First-principles data

Formula & Space group & System & Functional & Result & measured \\
\hline
C1 Se2 & #64 & no spin & r²SCAN+rVV10 & density 3.33 g/cm³; cohesive energy 3.67 eV/atom & - \\
Nb1 O2 Tl1 Y1 & #1 & - & DFT (r2SCAN) & volume 18.0 Å³/atom & - \\
Al1 O6 Sn1 Ta1 & #60 & - & r²SCAN+rVV10 & formation energy -2.82 eV/atom & - \\
zincblende TlSb & - & - & r²SCAN+rVV10 & volume 36.8 Å³/atom & TlSb (Pm-3m): volume = 28.76 Å³/atom (diffraction) \\
Cu1 Y1 Zn4 & #187 & - & DFT (r2SCAN) & calculated band gap 0.00 eV & - \\
Cr2 Mg2 S5 & #12 & - & r²SCAN+rVV10 & density 3.18 g/cm³; energy above competing phases 43 meV/atom; cohesive energy 4.25 eV/atom & - \\
Ti4Mn2InSn & P-4m2 & double counting: fixed, bands: pbesol, kelvin: 600 & PBEsol+DMFT at 600 K with a fixed double counting & magnetic ions' share of the states at the poorer edge of the gap by DMFT, taken as 0 if there is no gap or a wide band sets it 0.00 % & - \\
Cr1 Mo1 Si4 & #65 & - & DFT (r2SCAN) & shear modulus 187 GPa; Young's modulus 434 GPa & - \\